When hexagonal GaGe (space group P63/mmc, #194) (keeping the SnGe lattice) is calculated with PBE, the density of states within about 0.2 eV of the Fermi level is 0.609 states/eV per atom and the mean Fermi velocity is 9.114 10⁵ m/s.
We ran LDA on AlBNAs (space group P3m1) (remark: doubtful) and found that its density of states within about 0.2 eV of the Fermi level is 0.174 states/eV per atom.
We ran PBE on monoclinic Pt3NiGe2Si2 (space group Pm, #6) (-3% (001) biaxial strain) and found that its density of states within about 0.2 eV of the Fermi level is 0.320 states/eV per atom, its energy relative to the unstrained cell is 22.00 meV/atom and its mean in-plane stress, positive in tension is -7.608 GPa.
When rhombohedral HfZr4C2O3 (space group R-3m, #166) is calculated with PBEsol, the density of states within about 0.2 eV of the Fermi level is 0.404 states/eV per atom.
We ran LDA on hexagonal V3Sb2Se3 (space group P-62m, #189) and found that its density of states within about 0.2 eV of the Fermi level is 0.798 states/eV per atom, its spin polarisation near the Fermi level is 53.14 % and its largest spin moment on one atom is 1.453 μB.
When tetragonal FeCu (space group P4/mmm, #123) is calculated with PBE, the density of states within about 0.2 eV of the Fermi level is 0.643 states/eV per atom, the spin polarisation near the Fermi level is -29.52 % and the largest spin moment on one atom is 2.428 μB. Experiment gives Fe0.5Cu0.5 (alloy, Fm-3m) an ordered moment of 2.35 μB (for Fe, low-temperature saturation magnetization).
When Heusler Ni2MnSi is calculated with PBEsol, the density of states within about 0.2 eV of the Fermi level is 0.686 states/eV per atom, the mean Fermi velocity is 3.872 10⁵ m/s, the spin polarisation near the Fermi level is -30.21 % and the largest spin moment on one atom is 3.200 μB.
When Sc2Pd2Pb (space group P4/mbm) is calculated with WC, the density of states within about 0.2 eV of the Fermi level is 0.581 states/eV per atom.
When SnSb2Se2Te2 (space group R-3m) (-1.6% biaxial strain in the (0001) plane) is calculated with r²SCAN, the density of states within about 0.2 eV of the Fermi level is 0.269 states/eV per atom, the energy relative to the unstrained cell is 2.921 meV/atom and the mean in-plane stress, positive in tension is -0.981 GPa.
We ran LDA on hexagonal TiMoSe4 (space group P-6m2, #187) (+0.75% [0001] uniaxial strain) and found that its density of states within about 0.2 eV of the Fermi level is 0.231 states/eV per atom.
When hexagonal WNbS2Te2 (space group P-6m2, #187) is calculated with PBE+D3(BJ), the density of states within about 0.2 eV of the Fermi level is 0.666 states/eV per atom.
We ran WC on cubic MoHg6 (space group Fm-3m, #225) (remark: doubtful) and found that its density of states within about 0.2 eV of the Fermi level is 0.381 states/eV per atom.